First-principles data

HSE06 predicts that the (001) Al₂MoO₆ surface (P4₂/mnm, #136) (film thickness 8.6 Å) has a mean nearest-neighbour distance of 1.801 angstrom, a separation of the film's two opposite outermost atomic planes of 7.096 angstrom and a minimum distance between any two atoms of 1.733 angstrom.

PBEsol gives a neutral Ge vacancy (site 1 of 2) in YIr4Ge6 (I-42m) (33-atom cell) a density of states within about 0.4 eV of the Fermi energy of 0.212 states/eV per atom.

HSE06 predicts that a neutral N vacancy (next to 2 Al and 2 Ga) in GaAl2N3 (I-4m2) (54-atom cell) has a calculated maximum bandgap in the neighbourhood of the Fermi energy of 3.176 eV and a calculated energy gap between occupied and unoccupied states of 0.000 eV. In the lab, GaAl2N3 (alloy, P63mc) shows a band gap of 4.87 eV (film, optical transmittance and reflectance).

HSE06 gives galena (PbS) an a of 5.969 angstrom. Measurements on PbS (Fm-3m) find a = 5.936 Å (cubic, 299 K).